Computed values

| Compound | Symmetry | Case | expt. | Functional | Result |
|---|---|---|---|---|---|
| strontium | P6₃/mmc, no. 194 | - | - | PBEsol | lowest optical phonon frequency at Γ (imaginary shown as negative) 29.05 cm⁻¹ |
| CuScO2 | R-3m | on the lattice of CuInO2 | unstrained CuScO2 (3-layer polytype, R-3m): optical gap = 3.88 eV (powder, UV-vis absorption spectra) | GW (G₀W₀@PBE) | computed band gap 3.43 eV |
| SrMgTe₂ | P4/mmm, no. 123 | - | - | PBEsol | second-order elastic constant C44 16.22 GPa; ν_H 0.255; longitudinal wave velocity of the polycrystalline aggregate 3.854 km s⁻¹; shear sound speed (polycrystalline) 2.210 km s⁻¹; θ_D from elastic constants 231.0 K |
| ZrMoN₂ | P6̄m2, no. 187 | - | - | SCAN | formation energy per atom -1.03 eV atom⁻¹ |
| Cd₄Se₂STe | Pmm2, no. 25 | uniaxial strain ∥ [100]: +3% | - | r2SCAN | energy difference ΔE with respect to the unstrained lattice 3.330 meV per atom; σ_uniaxial (tensile > 0) 1.264 GPa |
| 21R-SiC | R3m | - | SiC (alpha, wurtzite, P63mc): electron mass = 0.6 m_e (300 K) | GFN1-xTB (tight binding) | electron effective mass 0.57 m0 |
| InAl₂N₃ | Cmc2₁, no. 36 | (001)-plane biaxial strain: -1% | - | GLLB-SC | computed band gap 3.94 eV |
| Na₂La₂Si₃O₁₀ | I4/mmm, no. 139 | - | - | r2SCAN | V/N 10.7 Å³/atom |
| HfTi₂TaO₈ | Pm, no. 6 | - | - | r2SCAN | density of electronic states g(E) within roughly 0.4 eV on either side of the Fermi level 0.260 states/eV per atom; spin polarisation of the electronic states near the Fermi level 73.05 %; highest spin moment of any atom 0.362 μ_B |
| tetragonal SRO327 | - | (100)-plane biaxial strain: -1.5% | unstrained Sr3Ru2O7 (I4/mmm): volume = 12.96 Å³/atom (diffraction) | PET-OMat-S (machine-learned potential) | V/N 13.2 Å³/atom |
| Ag₅NiSn₂ | Pmm2, no. 25 | - | - | PBE | V/N 18.3 Å³/atom |
| TiNbN₂ | P4/mmm, no. 123 | (001)-plane biaxial strain: +1.5% | - | PBE | strain along the (001) plane normal -0.547 % |